Computed values

Compound	Symmetry	System	Functional	Result	experimental value
VWN<sub>2</sub>	Pmm2	-	GGA-PBEsol	electronic DOS in a window of about ±0.2 eV centered on the Fermi energy 0.456 states/eV per atom; Fermi velocity averaged over the Fermi surface 4.004 10⁵ m/s; shear modulus (VRH average) 246.3 GPa; Hill-averaged Young's modulus 607.8 GPa; ν (Hill average) 0.234; polycrystalline longitudinal sound velocity 7.752 km/s	-
SrAl<sub>4</sub>O<sub>7</sub> (strontium dialuminate)	C2/c	uniaxial strain ε = -2% along [010]	r²SCAN	unit-cell parameter a 13.15 Å; lattice parameter b 8.849 Å; lattice constant c 5.567 Å; volumetric mass density 3.283 g/cm³; mean nearest-neighbour distance 1.804 Å; d<sub>min</sub>(Al–first shell) 1.715 Å	SrAl4O7 (C2/c): a = 13.039, b = 9.011, c = 5.536 Å (crystal structure refinement, on the paper's own axes); SrAl4O7 (β, orthorhombic, Cmme): density = 4.84 g/cm³ (single crystal, X-ray density, phase prepared at high pressure)
WPt<sub>4</sub>	I4/m	-	HSE03	cell volume per atom 15.1 Å3/atom	-
NbPdGa	P63/mmc	-	HSE	computed energy gap 0.00 eV	-